Simulation summary

La6ZnIn in I4/mmm, (100)-oriented surface, slab thickness = 10.6 Å
functional: HSE06
computed bandgap: 0.00 eV

ZrPdGe in Pnma, (001) surface, 11.5 Å film
functional: r2SCAN
computed bandgap: 0.00 eV

Mg4Pt5Al in P4/mmm, (101)-oriented surface, slab thickness = 8.6 Å
functional: HSE06
computed bandgap: 0.00 eV

ScNiGa2 in Cmcm, (001)-oriented surface, slab thickness = 6.4 Å
functional: HSE06
computed bandgap: 0.00 eV

MnCu4S5 in I-4, (100)-oriented surface, slab thickness = 16.2 Å
functional: vdW-DF2
computed bandgap: 0.00 eV

CaMgSb2 in Pmmn, (100) surface, 10.9 Å film
functional: HISS
computed bandgap: 0.00 eV

IrNi3Se8 in P-3m1, sheet, 1 layer
functional: r2SCAN+rVV10
computed bandgap: 0.00 eV

TaNb2W2Mo in Amm2, (010)-oriented surface, slab thickness = 6.8 Å
functional: HSE06
computed bandgap: 0.00 eV

K2NbCl6 in P-3m1, (10-10)-oriented surface, slab thickness = 11.9 Å
functional: HISS+SOC
computed bandgap: 0.00 eV

AlNbCN in P3m1, (11-20)-oriented surface, slab thickness = 8.1 Å
functional: HSE06
computed bandgap: 0.00 eV

Y4Po3Te in Pm-3m
functional: HSE06
computed bandgap: 0.00 eV

MgLa2 in Cmcm, (001)-oriented surface, slab thickness = 5.7 Å
functional: PBEsol+D3(BJ)
computed bandgap: 0.00 eV

CaPtZn3, (110)-oriented film, t_film ≈ 10 Å, surface ∥ parent {112}_tet
functional: EV93
computed bandgap: 0.00 eV

CuSnO3 in Pmma
functional: TM
computed bandgap: 0.00 eV

Ba2Cu3O5 in Immm, (010)-oriented surface, slab thickness = 7.9 Å
functional: HSE06
computed bandgap: 0.00 eV

PdWP2 in P63/mmc, (11-20) surface, 8.5 Å film
functional: r2SCAN+SOC
computed bandgap: 0.00 eV

Cu2AlBS4 in I-4, (100)-oriented surface, slab thickness = 7.6 Å
functional: HSE06
computed bandgap: 2.09 eV

SrRuSb2 in P4/nmm, (100)-oriented surface, slab thickness = 10.9 Å
functional: v2-sregTM
computed bandgap: 0.00 eV

ordered In0.8Al0.2P in I-4m2
functional: HSE06
computed bandgap: 1.84 eV
experiment: In0.8Al0.2P (P63mc): band gap = 1.8 eV (nanostructure, 300 K, broad cathodoluminescence peak assigned to the shell)

Hf5Fe4Pd in P4/mmm
functional: HSE06
computed bandgap: 0.00 eV

W2MoCrN4 in P-6m2, (11-20)-oriented surface, slab thickness = 7.0 Å
functional: HSEsol
computed bandgap: 0.00 eV

SmTl3 in Pm-3m, (111)-oriented surface, slab thickness = 8.2 Å
functional: PBEsol
computed bandgap: 0.00 eV

Ba8Mg in I4/mmm, (101)-oriented surface, slab thickness = 9.0 Å
functional: HSE06
computed bandgap: 0.00 eV

HgS in Pmn2_1, (100)-oriented surface, slab thickness = 9.6 Å
functional: HSE06
computed bandgap: 1.01 eV
experiment: bulk HgS (P3121): band gap = 2.1 eV (red form)

double perovskite CaHe2ZrF6, (110)-oriented surface, slab thickness = 6.0 Å
functional: HSE12
computed bandgap: 9.42 eV

B11 TiAg in P4/nmm, (101)-oriented surface, slab thickness = 13.5 Å
functional: HSE06
computed bandgap: 0.00 eV

InAu2Sb in P4/mmm, (110) surface, 11.2 Å film
functional: HISS
computed bandgap: 0.00 eV

LaHfNbN3 in P2_1/m, (100)-oriented surface, slab thickness = 5.6 Å
functional: HSE03
computed bandgap: 0.00 eV

VCo2Ga3 in P4/mmm, (110)-oriented surface, slab thickness = 7.9 Å
functional: HSE06
computed bandgap: 0.00 eV

HgPtCl6 in C2/m
functional: HSE06+D3
computed bandgap: 2.57 eV

ZrPd4Zn5 in P4/mmm, (110) surface, 4.3 Å film
functional: HSE06
computed bandgap: 0.00 eV

Sn5Se6 in C2/m, (010)-oriented surface, slab thickness = 18.4 Å
functional: HSE06
computed bandgap: 0.00 eV